First-principles data

n = 3 Ruddlesden–Popper O10Sr4Ti3, +1% biaxial strain parallel to (001) by rigid-ion Morse (force field) => strain-induced change in total energy 1.746 meV atom⁻¹, mean in-plane normal stress in the tension-positive convention 2.136 GPa
BaLiSScSe2 [Cmcm] by evGW0@r2SCAN => computed minimum direct band gap 3.146 eV
NbRh [P4/mmm], strained +3.6% in shear between [100] and [001] by optB88-vdW => N(E) within ~0.2 eV of EF 0.855 states/eV per atom, avg. Fermi velocity vF 5.887 10⁵ m/s, strain-induced change in total energy 6.413 meV atom⁻¹, tangential stress 3.634 GPa
AgIn2NiPd [P3m1], external pressure of 8 GPa by GGA-PBEsol => electron-phonon resistivity at 300 K 8.8 micro-ohm cm
La2PSe [R-3m] by r²SCAN => electron-phonon resistivity at 300 K 21.2 micro-ohm cm
CaPbO2S [P4mm] by r²SCAN => V/N 18.8 Å³/atom
CuInOS [R-3m] by MACE-MPA-0 (machine-learned potential) => C11 131.5 GPa, C12 99.11 GPa, C13 67.01 GPa, C33 142.4 GPa, C44 20.58 GPa
lead sulphide [R3m] by HISS => computed minimum direct band gap 2.608 eV; vs experimental value: PbS (rocksalt, Fm-3m): smallest direct gap 0.41 eV (300 K, direct)
BiMn4Pd4Sb3 [P-43m] by PET-OMat-S (machine-learned potential) => K0 91 GPa
HfP3Y2 [I4/mmm] by rSCAN => N(E) within ~0.4 eV of EF 0.245 states/eV per atom
BaMgOS [P6_3mc] by SevenNet-l3i5 (machine-learned potential) => K0 49 GPa
ScHfTi2O4 [P2/m], on the lattice of ScHfTi2N4 by MS2 => N(E) within ~0.2 eV of EF 0.491 states/eV per atom
AsGaS4 [I-4], external pressure of 1.5 GPa by HSE => computed bandgap energy 2.68 eV
VWRhPt [Pmmm] by MACE-MPA-0 (machine-learned potential) (remark: without LO-TO splitting) => ω_max(Γ) 204 cm-1
B2CSe [I-42d], external pressure of 5 GPa by SCAN0 => computed bandgap energy 2.42 eV
niobium monoarsenide [I4_1md], -2% biaxial strain parallel to (110) by DFT-LDA => V/N 16.3 Å³/atom; vs experimental value: unstrained NbAs (I41md): volume 17.39 Å³/atom (diffraction)
BrClH2K4 [P2/m], under biaxial strain of +3% in the (001) plane, other dimensions fixed by HSE => computed bandgap energy 4.46 eV
H-lanthanum orthoborate [P2_1/m] by GGA-PBEsol => Debye temperature derived from elastic moduli 418.8 K
Al4InSb5 [I-4] by LAK => V/N 32.0 Å³/atom
AlAs2Ga5P4 [P3m1] by WC => computed bandgap energy 0.37 eV
BrFrI2K2 [Cm] by r²SCAN => crystal density 3.751 g/cm³, average nearest-neighbour interatomic distance 3.510 Å, lattice parameter a 26.77 Å, unit-cell parameter b 5.063 Å, unit-cell parameter c 8.778 Å, β (conventional cell) 109.1 °
HgP3SbSn2Zn [P1] by HSE => formation energy from the elements -0.09 eV/atom
BrClH2O2PbSr [Cm] by GGA-PBEsol => static dielectric constant 13.9
Y3Ag [P4/mmm] by MACE-MPA-0 (machine-learned potential) => frequency of the highest optical mode at Γ in the computed cell 120.6 cm-1
AuCl3Cs3K [P4/mmm] by r²SCAN => formation energy from the elements -1.73 eV/atom
N4TiVZr2 [P3m1] by HSE => N(E) within ~0.2 eV of EF 0.349 states/eV per atom
CoNb4 [Fmmm] by GGA-PBEsol (remark: without LO-TO splitting) => ω_max(Γ) 246 cm-1
niobium monophosphide [Pnma] by HSE => V/N 16.0 Å³/atom
Ti2YS [R3m] by SevenNet-l3i5 (machine-learned potential) => V/N 20.9 Å³/atom
Hf4AgZn [P4/mmm] by rMS-RPBEl => computed bandgap energy 0.00 eV
Al3InAs4 [P-43m], at 1.5 GPa by BLYP (remark: doubtful) => one-third of the trace of the high-frequency dielectric tensor 10.89, static refractive index n(0) averaged over directions 3.301
Nb2Se3 [P2_1/m] by GGA-PBEsol => K0 89 GPa